First-principles data

CuYCl4 (P2/m) by PBE+D3(BJ) (remark: doubtful) => hole conductivity effective mass (directional harmonic mean) 2.739 m₀
Ba2TiRuO6 (P4/mmm) by r2SCAN+rVV10 (remark: doubtful) => total magnetic moment per atom 0.20 μB/atom
Cd4SSeTe2 (Pm), -0.5% uniaxial strain along [010] by GGA-PBE => strain energy per atom 0.122 meV/atom, uniaxial tensile stress (negative in compression) -0.203 GPa
ZrSiC2 (P3m1), P3m1 order with 25% unlike pairs by PET-OMat-S (machine-learned potential) => volume 13.5 Å^3/atom
MoReS4 (P-6m2), at 6 GPa by MS2 => density of states N(E) averaged over approximately E_F ± 0.2 eV 0.542 states/eV per atom
CoNi (R-3m) by WC => volume 10.4 Å^3/atom
antiperovskite Ca3PbO by HSE03 => calculated smallest direct gap 0.236 eV
beta-SiC, +3% biaxial strain in the (001) plane by SCAN => volume 10.7 Å^3/atom [expt.: unstrained SiC (F-43m): volume = 10.35 Å³/atom (diffraction)]
BeIn2P2S (P-6m2) by r²SCAN => calculated E_g 0.47 eV
HgSiCS (P3m1) by PBE+D3(BJ) (remark: doubtful: the gap is so narrow that the bands may be crossed or inverted) => calculated smallest direct gap 0.117 eV
Sn2Si6C7Ge (P3m1) by DFT-LDA (remark: doubtful) => density of states N(E) averaged over approximately E_F ± 0.4 eV 0.116 states/eV per atom
ThRh2Si2 (I4/mmm), +1.2% biaxial strain in the (100) plane by r²SCAN => density of states N(E) averaged over approximately E_F ± 0.2 eV 0.499 states/eV per atom, strain energy per atom 4.269 meV/atom, average in-plane stress (σ_xx + σ_yy)/2 (tensile > 0) 3.292 GPa